Calculated properties

| crystal | space group | functional | remark | result | measured |
|---|---|---|---|---|---|
| trigonal In2GaN3 | P3m1 | r²SCAN | - | arithmetic mean of the Voigt and Reuss shear moduli 66.11 GPa; Hill Young's modulus EH 173.2 GPa; elastic constant C11 241.0 GPa; elastic constant C12 109.0 GPa; elastic constant C13 95.72 GPa | - |
| trigonal ordered Sn0.25Si0.75 | P3m1 | GFN1-xTB (tight binding) | - | arithmetic mean of the Voigt and Reuss shear moduli 31.65 GPa; Hill Young's modulus EH 83.11 GPa; elastic constant C11 118.3 GPa; elastic constant C12 50.68 GPa; elastic constant C13 44.49 GPa; elastic constant C33 152.8 GPa | - |
| Ti2TaMoCo8 | P3m1 | EAM (force field) | - | arithmetic mean of the Voigt and Reuss shear moduli 60.39 GPa; Hill Young's modulus EH 161.9 GPa; elastic constant C11 266.2 GPa; elastic constant C12 127.5 GPa; elastic constant C13 118.2 GPa; elastic constant C33 267.0 GPa | - |
| trigonal In3P2Sb | P3m1 | GGA-PBE | doubtful | arithmetic mean of the Voigt and Reuss shear moduli 21.18 GPa; Hill Young's modulus EH 55.50 GPa; elastic constant C11 77.66 GPa; elastic constant C12 39.43 GPa; elastic constant C13 26.65 GPa; elastic constant C33 97.64 GPa | - |
| rutile GeO2 | P4_2/mnm | r²SCAN | - | arithmetic mean of the Voigt and Reuss shear moduli 148.6 GPa; Hill Young's modulus EH 372.5 GPa; elastic constant C11 328.0 GPa; elastic constant C12 185.5 GPa; elastic constant C13 179.2 GPa | shear modulus = 150.9 GPa (rutile, 293 K, Hill average of single-crystal elastic constants, ultrasonic pulse), Young's modulus = 378 GPa (tetragonal, isotropic average), C11 = 337.2 GPa (single crystal, ultrasonics), C12 = 188.2 GPa (single crystal, ultrasonics), C13 = 187.4 GPa (rutile structure, 298 K) |
| trigonal GaSbO4 | P3_121 | SevenNet-0 (machine-learned potential) | - | arithmetic mean of the Voigt and Reuss shear moduli 13.14 GPa; Hill Young's modulus EH 33.56 GPa; elastic constant C11 33.29 GPa; elastic constant C12 16.45 GPa; elastic constant C13 17.53 GPa; elastic constant C33 67.07 GPa | - |
| rhombohedral TiBiFe2O6 | R3 | CHGNet 0.3.0 (machine-learned potential) | - | arithmetic mean of the Voigt and Reuss shear moduli 34.31 GPa; Hill Young's modulus EH 93.30 GPa; elastic constant C11 186.9 GPa; elastic constant C12 108.5 GPa; elastic constant C13 78.66 GPa; elastic constant C33 126.5 GPa | - |
| rhombohedral CoNiTi2O6 | R3 | MACE-MPA-0 (machine-learned potential) | - | arithmetic mean of the Voigt and Reuss shear moduli 72.37 GPa; Hill Young's modulus EH 191.4 GPa; elastic constant C11 305.4 GPa; elastic constant C12 152.0 GPa; elastic constant C13 112.9 GPa; elastic constant C33 260.4 GPa | - |
| tetragonal ordered Hf2Al0.5Ga0.5 | P4/nbm | PET-MAD-S 1.6 (machine-learned potential) | - | arithmetic mean of the Voigt and Reuss shear moduli 57.31 GPa; Hill Young's modulus EH 142.3 GPa; highest zone-center phonon frequency of the computed cell 335.3 1/cm; ΔE vs. I422 order 1.595 meV/atom | - |
| cubic ordered Sn0.375Si0.125Ge0.5 | P-43m | GGA-PBE | - | arithmetic mean of the Voigt and Reuss shear moduli 33.16 GPa; Hill Young's modulus EH 81.62 GPa; elastic constant C11 83.13 GPa; elastic constant C12 34.24 GPa; elastic constant C44 40.66 GPa | - |
| monoclinic TiTa2IrCo8 | Cm | PET-OMat-S (machine-learned potential) | - | arithmetic mean of the Voigt and Reuss shear moduli 119.4 GPa; Hill Young's modulus EH 301.1 GPa | - |
| orthorhombic In2BN3 | Cmc2_1 | PET-OMat-S+D3(BJ) (machine-learned potential) | - | arithmetic mean of the Voigt and Reuss shear moduli 92.39 GPa; Hill Young's modulus EH 236.6 GPa; polycrystalline Poisson's ratio ν (Hill average) 0.280; isotropic aggregate VP 6.656 km s⁻¹; shear sound speed (polycrystalline) 3.677 km s⁻¹; Debye temperature derived from elastic moduli 541.4 K | - |